First-principles data

TiMnRh2 (P4/mmm); r2SCAN meta-GGA; volume 14.5 Å³/atom
Cs$_{6}$Pr$_{4}$Te$_{9}$ (P2/m); GGA-PBE; volume 47.0 Å³/atom
LiCrSe2 (Fd-3m); r2SCAN meta-GGA; volume 18.4 Å³/atom
α-CsReO4 (I41/amd); optB86b-vdW; volume 21.2 Å³/atom
KLiFe$_{2}$O$_{4}$ (Ama2); r2SCAN meta-GGA; volume 15.3 Å³/atom
Mg$_{2}$V$_{3}$O$_{6}$ (C2/m); r2SCAN+rVV10; volume 9.9 Å³/atom
Hf2N2S (P-3m1); r2SCAN meta-GGA; volume 14.2 Å³/atom
Na$_{5}$Cr$_{2}$Nb$_{3}$O$_{10}$ (P3m1); r2SCAN meta-GGA; volume 10.6 Å³/atom
Lu$_{2}$AgAuTe$_{4}$ (P2$_{1}$); r2SCAN+rVV10; volume 29.1 Å³/atom
Li$_{2}$Cu$_{3}$Al (Pmmm); r2SCAN meta-GGA; volume 12.5 Å³/atom
BeB4C2N2 (P1); r2SCAN meta-GGA; volume 8.3 Å³/atom
BaFeO$_{3}$ (P$\bar{3}$m1); r2SCAN+U; volume 14.1 Å³/atom; vs observed: BaFeO3 (R3m): volume = 13.08 Å³/atom (293 K, diffraction)
La$_{2}$O$_{2}$(TeO$_{3}$) (Cc); GGA-PBE; volume 16.9 Å³/atom
FeTcO$_{3}$ (P$\bar{1}$); r2SCAN+U; volume 10.9 Å³/atom
AgFe$_{2}$OF$_{5}$ (Imm2); HSE06 hybrid DFT; volume 13.1 Å³/atom
SrTa$_{4}$O$_{11}$ (P6$_{3}$22); HSE06 hybrid DFT; volume 13.1 Å³/atom; vs observed: volume = 13.05 Å³/atom (295 K, diffraction)
KLuO$_{2}$ (R$\bar{3}$m); r2SCAN+rVV10; volume 15.0 Å³/atom
UNiGa3 (I4mm); r2SCAN meta-GGA; volume 17.5 Å³/atom
BaZnAs (I$\bar{4}$m2); r2SCAN meta-GGA; volume 28.0 Å³/atom
rubidium(I) oxide (P4$_{2}$/mnm); r2SCAN+rVV10; volume 29.4 Å³/atom; vs observed: Rb2O (Fm-3m): volume = 25.52 Å³/atom (diffraction)
silver vanadium trioxide (C2/m), ISPIN = 1; GGA-PBE; volume 59.2 Å³/atom; vs observed: AgVO3 (C2/c): volume = 14.08 Å³/atom (diffraction)
metaboric acid (Pna2$_{1}$); r2SCAN meta-GGA; volume 6.8 Å³/atom; vs observed: HBO2 (P21/c): volume = 8.87 Å³/atom (diffraction)
ilmenite-type zinc metagermanate (R$\bar{3}$); HSE06 hybrid DFT; volume 9.9 Å³/atom
TiNbIn$_{2}$ (P4/mmm); r2SCAN meta-GGA; volume 19.1 Å³/atom
SrRu$_{2}$O$_{6}$ (P$\bar{3}$1m); r2SCAN+rVV10; volume 13.6 Å³/atom
YAg$_{3}$O (P4/nmm); r2SCAN meta-GGA; volume 18.2 Å³/atom
MgMn$_{2}$Fe$_{3}$O$_{8}$ (Cm); r2SCAN+U; volume 10.9 Å³/atom
Ti$_{2}$BBi$_{2}$ (P6$_{3}$/mmc); GGA-PBE; volume 22.4 Å³/atom
K$_{2}$Mo$_{2}$Br$_{5}$Cl$_{3}$ (C2); rev-vdW-DF2; volume 28.4 Å³/atom
KTiO$_{2}$ (I$\bar{4}$2d); r2SCAN+U; volume 15.8 Å³/atom
ZrCCl$_{8}$ (P$\bar{1}$), ISPIN = 1; r2SCAN+rVV10; volume 26.2 Å³/atom
TiCoB (P$\bar{6}$2m); GGA-PBEsol; volume 10.0 Å³/atom